As measured, MoP (P-6m2) has a density of 7.5 g/cm³. GGA-PBEsol predicts that molybdenum phosphide (MoP) in P6_3/mmc has a lattice constant a of 3.200 Å, a lattice constant c of 12.73 Å, a density of 7.468 g/cm³, a mean distance to the nearest neighbour of 2.434 Å and a shortest distance between two atoms of 2.430 Å.

As measured, LiO (P63/mmc) has a = 3.183, c = 7.726 Å (diffraction). r2SCAN meta-GGA gives hexagonal LiO in P63/mmc a lattice constant a of 3.105 Å and a lattice constant c of 7.580 Å.

r2SCAN meta-GGA gives In substituting for Ga in GaAlBAs3 in P3m1 (1 in 9) a lattice constant a of 3.819 Å, a lattice constant c of 9.500 Å, a mean distance from the doped site to its 4 nearest neighbours of 2.540 Å and a change in volume per atom of 0.993 %.

GGA-PBE gives Ge2Si in Cmcm a lattice constant a of 3.993 Å, a lattice constant b of 20.70 Å, a lattice constant c of 6.574 Å, a density of 4.237 g/cm³, a mean distance to the nearest neighbour of 2.414 Å and a shortest distance between two atoms other than H of 2.384 Å.

GGA-PBEsol predicts that Hf2Zr2CN3 in Imm2 has a lattice constant a of 4.548 Å, a lattice constant b of 4.550 Å and a lattice constant c of 9.125 Å.

As measured, CsCl (Pm-3m) has a = 4.11 Å (CsCl type, form stable below 445 C) and a density of 3.988 g/cm³ (CsCl structure, 298 K, X-ray density, X-ray diffraction). r2SCAN meta-GGA predicts that α-cesium chloride has a lattice constant a of 4.139 Å, a density of 3.942 g/cm³, a mean distance to the nearest neighbour of 3.585 Å and a shortest distance between two atoms of 3.585 Å.

When InFeO3 (P63/mmc) is measured, a = 3.327, c = 12.175 Å (296 K, diffraction). DFT-LDA predicts that the indium iron oxide InFeO3 in P6_3/mmc has a lattice constant a of 3.260 Å and a lattice constant c of 11.77 Å.

GGA-PBEsol predicts that Ge3Si in Cm has a lattice constant a of 14.75 Å, a lattice constant b of 3.963 Å and a lattice constant c of 9.454 Å.